## WMoO4 (P-6m2)
PET-MAD-S 1.6+D3(BJ) (machine-learned potential) results
remark: without LO-TO splitting
highest optical phonon frequency at Γ: 786 cm^-1

## WMoAsP (Pmm2, orthorhombic), uniaxially strained by +4.5% along [010]
PBE results
lattice parameter a: 3.233 Å
b: 13.78 Å
c-axis length: 5.611 Å
crystal density: 10.25 g/cm3
average nearest-neighbor distance: 2.516 Å
shortest bond length from W to its first coordination sphere: 2.470 Å

## Rb<sub>2</sub>CdHfSe<sub>4</sub> (P-6m2, hexagonal)
PBE results
ΔE<sub>f</sub>: -0.8 eV atom⁻¹

## SiGe (Pmma, orthorhombic), (100) in-plane biaxial strain of +2.4%, no out-of-plane cell relaxation
PBE results
strain energy per atom: 14.19 meV/atom
average in-plane stress (σ<sub>xx</sub> + σ<sub>yy</sub>)/2 (tensile > 0): 4.074 GPa

## In5TlBi6 (P-4m2)
PET-MAD-S 1.6 (machine-learned potential) results
G<sub>H</sub>: 7.94 GPa
VRH-averaged elastic modulus E: 22.04 GPa
elastic stiffness c11: 52.07 GPa
elastic stiffness c12: 42.35 GPa
elastic stiffness c13: 32.65 GPa
elastic stiffness c33: 28.40 GPa

## Ni
PBEsol results
volume per atom: 10 Å^3/atom
experimental value: volume = 10.94 Å³/atom (293 K, diffraction)

## CaCuAlSb<sub>2</sub> (P3m1, trigonal)
PBE results
near-Fermi-level density of states (DOS, window half-width ≈ 0.2 eV): 0.100 states/eV per atom

## AlSbO4 (P3121)
MACE-MPA-0 (machine-learned potential) results
volume per atom: 16 Å^3/atom

## Zr<sub>3</sub>GeO<sub>8</sub> (P-43m, cubic)
PBEsol results
ΔE<sub>f</sub>: -3.1 eV atom⁻¹

## In<sub>8</sub>P<sub>7</sub>As (R3, rhombohedral), uniaxially strained by -1.2% along [0001]
PET-MAD-S 1.6 (machine-learned potential) results
volume per atom: 24 Å^3/atom

## PbSi6C (P1)
PET-OMat-S (machine-learned potential) results
G<sub>H</sub>: 46.56 GPa
VRH-averaged elastic modulus E: 118.3 GPa
Poisson's ratio ν<sub>H</sub> in the Hill approximation: 0.271
longitudinal wave velocity of the polycrystalline aggregate: 5.929 km/s
polycrystalline shear wave velocity: 3.325 km/s
θ<sub>D</sub> from the mean sound velocity: 412.1 K

## GeS, 2D form
PBE results
remark: doubtful
b: 4.515 Å

## CsSbP2O8 (P-3)
optB88-vdW results
electron effective mass m*: 1.13 mₑ

## rhombohedral Cr2Se3 (R-3)
PBE results
lattice parameter a: 6.345 Å
c-axis length: 17.61 Å
crystal density: 5.531 g/cm3
average nearest-neighbor distance: 2.523 Å
experimental value: a = 6.25, c = 17.28 Å (diffraction); Cr2Se3 (M (monoclinic, I2/m), C2/m): density = 5.8 g/cm³

## Sc<sub>2</sub>GaAlO<sub>6</sub> (P-6m2, hexagonal)
LDA results
ΔE<sub>f</sub>: -3.4 eV atom⁻¹

## KLiTe (P4/nmm, tetragonal), -1.5% equibiaxial strain in (001)
rev-vdW-DF2 results
theoretical min. direct gap: 2.253 eV